Simulation summary

NaCrTe2 in R-3m; SevenNet-0 (machine-learned potential); bulk modulus: 34 GPa
AuPd in R-3m, +2.4% uniaxial strain along [1-100], other dimensions held; rev-vdW-DF2 (remark: doubtful: the average over energy may be far from the value at the Fermi level itself, and can even change the other way); density of states within about 0.2 eV of the Fermi level: 0.685 states/eV per atom
Co2Ni3Cu3 in P4mm, +2% biaxial strain in the (110) plane, other dimensions held; DFT (PBEsol); mean distance to the nearest neighbour: 2.461 Å; shortest distance from Ni to its first shell of neighbours: 2.449 Å; longest distance from Ni to its first shell of neighbours: 2.546 Å
ordered HfSe1.5Te0.5 in P-3m1, P-3m1 order with 25% unlike pairs; PBE+D3(BJ); formation energy: -1.2 eV per atom
TaCrS4 in Cmmm, on the lattice of CrTaSe4; DFT (PBEsol); net magnetic moment: 0.5 μB per atom
Fe4LaP12 in Im-3; DFT (PBE); volume: 14 Å³ per atom [expt.: volume 14.13 Å³/atom (diffraction)]
cubic lead titanate in Pm-3m; DFT (LDA); lowest optical phonon at the zone centre (negative if imaginary): -132.5 cm⁻¹
aluminum nitride in F-43m, -2% biaxial strain in the (111) plane; PW91; lowest optical phonon at the zone centre (negative if imaginary): 658.5 cm⁻¹; mean electronic relative permittivity: 4.530; long-wavelength refractive index (mean over directions): 2.128; birefringence (extraordinary less ordinary index): 0.021 [expt.: unstrained AlN (P63mc): refractive index 2.2; unstrained AlN (zinc blende, F-43m): electronic permittivity 4.2]
AlBP2 in P3m1, +1% biaxial strain in the (0001) plane; HSE06@PBE; calculated band gap: 1.4 eV
aluminum tantalate in C2/c; DFT (r2SCAN); calculated band gap: 3.8 eV
Sn2WZrS4 in P-6m2; LDA (VWN); density of states within about 0.2 eV of the Fermi level: 0.303 states/eV per atom
LaYSc2O6 in Pm, at 3 GPa; DFT (PBE); volume: 14 Å³ per atom
MnPbI4 in R-3m, -0.5% biaxial strain in the (0001) plane; LDA+U; largest spin moment on one atom: 4.548 μB
Al2NBr in P-6m2, on the lattice of Ga2NBr; DFT (r2SCAN); density of states within about 0.2 eV of the Fermi level: 0.077 states/eV per atom
rhombohedral boron carbide; PET-OMat-S (machine-learned potential); formation energy: 0.0 eV per atom [expt.: formation enthalpy -72 kJ/mol (rhombohedral, 298 K)]
NiPdGe2 in P2_1/m, -1.5% biaxial strain in the (001) plane; DFT (LDA); longest distance from Ni to its first shell of neighbours: 2.884 Å; strain normal to the (001) plane: 1.940 %
Al2BiLaO6 in P4/nbm; DFT (PBE); energy relative to the I-42m order: 3.930 meV/atom; hole mass (harmonic mean over directions): 1.024 m_e
ReWO6 in P2_1/m, on the lattice of WMoO6; rev-vdW-DF2; density of states within about 0.4 eV of the Fermi level: 0.219 states/eV per atom
Zn2MgO3 in P3m1, -1.5% biaxial strain in the (10-10) plane; rigid-ion Morse (force field); energy relative to the unstrained cell: 2.255 meV/atom; mean in-plane stress, positive in tension: -2.022 GPa
Ba2NbTiO6 in P4/mmm, -2% biaxial strain in the (110) plane; DFT (LDA); volume: 12 Å³ per atom
Si2C3 in I-4m2, +2.4% uniaxial strain along [001], other dimensions held; GFN1-xTB (tight binding) (remark: doubtful); hole mass (harmonic mean over directions): 1.007 m_e
ZnMg2O3 in P-3m1, -1% uniaxial strain along [0001]; PBEsol+D3(BJ); volume: 9 Å³ per atom
Pd3Ta in Pm-3m, on the lattice of TaRh3; DFT (r2SCAN); density of states within about 0.2 eV of the Fermi level: 1.478 states/eV per atom; mean Fermi velocity: 2.302 10⁵ m/s
MoTa4C5 in R-3m; revPBE; density of states within about 0.2 eV of the Fermi level: 0.358 states/eV per atom
ordered BaZr0.5Ti0.5O3 in P4/mmm, +2% uniaxial strain along [110]; DFT (LDA); mean transverse strain: -0.481 %
B2 MnV, -3% biaxial strain in the (001) plane; DFT (PBEsol) (remark: without LO-TO splitting); highest zone-center phonon frequency: 280 cm⁻¹
ordered Cd0.5Zn0.5S in P3m1; DFT (PBEsol); formation energy: -0.7 eV per atom
SnTiBa2O6 in Fm-3m, at 8 GPa; PET-OMat-S (machine-learned potential) (remark: without LO-TO splitting); highest zone-center phonon frequency: 768 cm⁻¹
ordered GaP0.5As0.5 in P-4m2, on the lattice of Al2PAs; PBE0@PBE; calculated smallest direct gap: 2.494 eV [expt.: GaP0.5As0.5 (alloy, F-43m): smallest direct gap 2.04 eV (polycrystal, 1e+17 carriers per cm³, 300 K, electroreflectance)]
Ba3In2O3S3 in Imm2; PBEsol0; calculated band gap: 2.3 eV
mercury thiogallate in Ama2, +2.4% biaxial strain in the (001) plane, other dimensions held; DFT (r2SCAN); calculated band gap: 1.0 eV [expt.: unstrained HgGa2S4 (I-4): band gap 2.84 eV]
MnP-type cobalt arsenide, -1.5% biaxial strain in the (001) plane; DFT (PBE); density of states within about 0.2 eV of the Fermi level: 0.566 states/eV per atom; spin polarisation near the Fermi level: 19.47 %; largest spin moment on one atom: 0.290 μB; energy relative to the unstrained cell: 5.175 meV/atom; mean in-plane stress, positive in tension: -4.286 GPa